[PBEsol] pyrite-type zinc diselenide [Pa-3, no. 205]: ρ = 6.091 g/cm^3, mean NN distance = 2.461 angstrom, lattice parameter a = 6.245 angstrom, mean distance d_avg of the 6 nearest atoms from the Zn site = 2.622 angstrom; vs observed: a = 6.29 Å (pyrite, synthesized under high pressure)
[PBE] AlAsIn2N4 [Pm, no. 6]: V/N = 15 Å³/atom
[PET-OMat-S (machine-learned potential)] Ga2N7Y5 [R3m, no. 160]: lowest ω_opt(Γ) (< 0 if imaginary) = 34.11 cm^-1
[PET-OMat-S (machine-learned potential)] FeInO3 [P6_3/mmc, no. 194]: V/N = 12 Å³/atom; vs observed: volume = 11.67 Å³/atom (296 K, diffraction)
[PBEsol] CrN2Zr [P4/mmm, no. 123], keeping the ZrTiN2 lattice: net magnetization = 0.7 μB per atom
[PBE] ordered SnS0.6Te0.4 [I4/mmm, no. 139]: heat of formation = -0.3 eV per atom
[LDA] Ge4PbSi7 [Cm, no. 8] (remark: doubtful: it includes the strain energy of another functional's geometry): heat of formation = 0.1 eV per atom
[LDA] rock-salt scandium monoantimonide: c44 = 24.69 GPa, Hill-averaged Poisson ratio = 0.279, polycrystalline longitudinal elastic wave velocity v_l = 4.759 km s⁻¹, transverse elastic wave velocity in the polycrystal = 2.637 km s⁻¹, elastic Debye temperature θ_D = 304.7 K